DFT results

Formula; Symmetry; System; Functional; Theoretical bandgap energy [eV]; experimental value
rhombohedral CuCrS2; R3m; -; SCAN; 0.7; CuCrS2 (R3m): band gap 0.83 eV (nanostructure, UV-vis-NIR absorption)
monoclinic Nb3CoNi7; Cm; -; DFT-r2SCAN; 0.0; -
InGaPAs; P3m1; (11-20) surface, 8.3 Å film; GLLB-SC; 2.4; -
monoclinic ZrSnSSe3; Cm; two-dimensional crystal, N = 2 layers; HSE06@PBE; 1.4; -